Calculated properties

| Compound | Symmetry | Case | Functional | Remark | Result | lab value |
|---|---|---|---|---|---|---|
| BaSrSe2O6 | R-3 | neutral interstitial Se, simulation box of 30 atoms | HSE06 | - | computed max. energy gap near EF 4.384 eV; computed occupied-unoccupied gap 4.384 eV | - |
| ZnTiNb2O8 | P2 | neutral Nb vacancy (4-fold site), simulation box of 24 atoms | HSE06 | doubtful | computed max. energy gap near EF 1.529 eV | - |
| wurtzite zinc monosulfide | P63mc | - | TM | - | computed max. energy gap near EF 2.344 eV; computed occupied-unoccupied gap 2.344 eV | band gap = 3.91 eV (2H, 2 K, gap at Gamma) |
| Ge2S3Se | Cm | - | HISS | - | computed max. energy gap near EF 3.131 eV; computed occupied-unoccupied gap 3.131 eV | - |
| monoclinic Sr2CaWO6 | - | - | HISS+SOC | - | computed max. energy gap near EF 5.471 eV; computed occupied-unoccupied gap 5.471 eV | band gap = 3.51 eV (double perovskite, powder, optical gap quoted from earlier work) |
| Ga3TeSeS | - | substitutional Al on the Ga site (next to 1 Ga, 1 S and 2 Te) in a sheet, 16.7% Al substitution | HSE06 | - | computed max. energy gap near EF 2.346 eV; computed occupied-unoccupied gap 2.346 eV | - |
| GaAl3As2Sb2 | P-4m2 | neutral Ga vacancy, simulation box of 32 atoms | HSE06 | - | computed max. energy gap near EF 0.842 eV; computed occupied-unoccupied gap 0.000 eV | - |
| LiLa2MoO6 | P21/c | neutral O vacancy (site 3 of 3), simulation box of 40 atoms | r2SCAN50 | doubtful | computed max. energy gap near EF 4.520 eV | - |
| Ga3AlP4 | I-42m | substitutional Se on the P site, substituted fraction x = 1/16 | OFR2 | - | computed max. energy gap near EF 1.442 eV; computed occupied-unoccupied gap 0.000 eV | - |
| clinohedrite (CaH2ZnSiO5) | - | - | GW (G0W0@HSE06) | - | computed max. energy gap near EF 6.862 eV; computed occupied-unoccupied gap 6.862 eV | - |
| Hf3Zr2S9Se | P3m1 | - | r2SCAN0 | - | computed max. energy gap near EF 2.075 eV; computed occupied-unoccupied gap 2.075 eV | - |
| ilmenite-type zinc tin trioxide | R-3 | substitutional Sc on the Sn site, 12.5% Sc substitution | HSE06 | - | computed max. energy gap near EF 3.170 eV; computed occupied-unoccupied gap 0.000 eV; M_tot per cell 1 μB; maximum local spin moment 0.175 μB | undoped ZnSnO3 (R-3): optical gap = 3.7 eV (at an unstated temperature, by optical absorption) |
| PdGeS | Pca21 | - | HSE06 | - | computed max. energy gap near EF 0.525 eV; computed occupied-unoccupied gap 0.525 eV | - |
| Bi2Si3O9 | P63/m | substitutional Ti on the Bi site, substituted fraction x = 1/4 | HSE06 | - | computed max. energy gap near EF 3.388 eV; computed occupied-unoccupied gap 3.388 eV; M_tot per cell 1 μB; maximum local spin moment 0.867 μB | - |
| In3Ga2As4Sb | Cm | neutral Ga-on-In antisite (site 2 of 3), 30-atom cell | HSE06 | - | computed max. energy gap near EF 0.441 eV; computed occupied-unoccupied gap 0.441 eV | - |
| LiAuP2 | Cc | - | r2SCAN+SOC | - | computed max. energy gap near EF 0.403 eV; computed occupied-unoccupied gap 0.403 eV | - |
| KAuH3 | I4/mmm | - | PBEsol | - | computed max. energy gap near EF 0.982 eV; computed occupied-unoccupied gap 0.982 eV | - |
| YSc3Al4N8 | Cm | neutral Sc vacancy (site 2 of 3), simulation box of 64 atoms | PBEsol | - | computed max. energy gap near EF 1.113 eV; computed occupied-unoccupied gap 0.000 eV | - |
| Ga7As6Sb | Cm | - | HSE06 | - | computed max. energy gap near EF 0.848 eV; computed occupied-unoccupied gap 0.848 eV | - |
| 3R-YCuO2 | - | substitutional P on the Cu site, substituted fraction x = 1/13 | HSE06+SOC | - | computed max. energy gap near EF 2.062 eV; computed occupied-unoccupied gap 2.062 eV; M_tot per cell 1.999 μB; maximum local spin moment 0.628 μB; largest absolute orbital contribution to an atom's magnetic moment 0.002 μB | undoped YCuO2 (phase not stated): optical gap = 3.5 eV |
| WMoS2Se2 | - | substitutional Br on the Se site (next to 2 Mo and 1 W) in a sheet, substituted fraction x = 1/12 | HSE06 | - | computed max. energy gap near EF 1.816 eV; computed occupied-unoccupied gap 0.000 eV | - |
| CaB2SnO6 | R-3 | neutral B vacancy, simulation box of 40 atoms | evGW0@r2SCAN | doubtful | computed max. energy gap near EF 3.145 eV | - |
| dithallium triselenide (Tl2Se3) | P-1 | - | HSE06 | - | computed max. energy gap near EF 1.060 eV; computed occupied-unoccupied gap 1.060 eV | - |
| GaAlTeSe | P3m1 | neutral Se vacancy (site 1 of 4), simulation box of 48 atoms | optB88-vdW | - | computed max. energy gap near EF 0.404 eV; computed occupied-unoccupied gap 0.404 eV | - |
| Al7As4Sb3 | Cm | - | HSE06 | - | computed max. energy gap near EF 1.372 eV; computed occupied-unoccupied gap 1.372 eV | Al7As4Sb3 (alloy, F-43m): band gap = 1.64 eV (film, photocurrent spectrum) |
| AgSbS2 | P-1 | Mn substituting for Ag (2-fold site), 1 in 8 | HSE06 | - | computed max. energy gap near EF 1.196 eV; computed occupied-unoccupied gap 1.196 eV; M_tot per cell 4 μB; maximum local spin moment 4.410 μB | undoped AgSbS2 (phase not stated): band gap = 1.72 eV |
| BiAt | C2/m | - | MS-B86bl | - | computed max. energy gap near EF 0.296 eV; computed occupied-unoccupied gap 0.296 eV | - |
| Ge3S2Se | P21/m | - | HSE06 | - | computed max. energy gap near EF 0.892 eV; computed occupied-unoccupied gap 0.892 eV | - |
| Mg3ZnO4 | Cm | - | r²SCAN | - | computed max. energy gap near EF 3.208 eV; computed occupied-unoccupied gap 3.208 eV | - |
| Al2B4N5P | P1 | substitutional C on the N site (site 2 of 3), substituted fraction x = 1/15 | CAM-B3LYP | doubtful: the moment doesn't fit the electron count, so bands are partly filled on this k-mesh | computed max. energy gap near EF 2.617 eV; computed occupied-unoccupied gap 0.000 eV; M_tot per cell 0.750 μB; maximum local spin moment 0.284 μB | - |
| MgZnSnO4 | Cm | - | r²SCAN | - | computed max. energy gap near EF 0.908 eV; computed occupied-unoccupied gap 0.908 eV | - |
| NiS6F2 | C2/m | substitutional Pd on the Ni site, substituted fraction x = 1/4 | HSE06 | not the ground state; doubtful: the moment doesn't fit the electron count, so bands are partly filled on this k-mesh | computed max. energy gap near EF 0.952 eV; computed occupied-unoccupied gap 0.000 eV; M_tot per cell 5.003 μB; maximum local spin moment 1.709 μB | - |